Calculated properties

gold(III) chloride [P2<sub>1</sub>/c] | revPBE+D3 | atomic volume 25.9 Å³/atom; vs experiment: volume 26.81 Å³/atom (diffraction)
Ba [Im-3m] | rVV10 | isotropic shear modulus 6.10 GPa | isotropic modulus of elasticity E 15.2 GPa | Poisson's ratio of a randomly oriented polycrystal 0.249 | elastic stiffness constant C<sub>11</sub> 13.3 GPa | elastic stiffness constant C<sub>12</sub> 8.5 GPa | elastic stiffness constant C<sub>13</sub> 8.5 GPa; vs experiment: shear modulus 4.9 GPa (bcc), Young's modulus 12.8 GPa (bcc, 300 K, annealed), Poisson's ratio 0.28 (bcc), C11 12.6 GPa (single crystal), C12 8 GPa (single crystal)